First-principles data

(10-10) NbSiC2 surface in No. 186, 5.5 Å thick layer by DFT (r2SCAN) → surface energy 1.71 J/m2
Mg4ZnO5 in No. 166, neutral Zn monovacancy (VZn), 40 atoms per supercell, pure elements as reference by DFT (r2SCAN) → defect formation enthalpy ΔHf 5.99 eV
SnSiO4 in No. 65, +1% (001) epitaxial strain, {001} in tetragonal indexing by TPSS → calculated largest Eg near the Fermi energy 2.195 eV, calculated E_LUMO − E_HOMO 2.195 eV
InGaAlP3 in No. 8 by HSE06@PBE → calculated direct gap Eg,dir 2.251 eV
SnSb2Se2Te2 in No. 160, In on the Sn site (InSn), 1 out of 4 by vdW-DF-C09 (remark: doubtful: it includes the strain energy of another functional's geometry) → substitution energy 0.09 eV
face-centered cubic Pd by DFT (PBEsol) → lattice constant a 3.877 angstrom; vs experimental value: a = 3.888 Å (face-centred cubic, 300 K, x-ray diffraction)
GeSb2Se4 in No. 160 by r2SCAN+rVV10 → orientationally averaged effective hole mass (harmonic average) 0.149 m_e
(10-11) α-Ga2O3 surface in No. 167, 6.3 Å thick layer by DFT (PBE) → E_vac − E_CBM 5.21 eV; vs experimental value: Ga2O3 (C2/m): electron affinity 4 eV (approximate)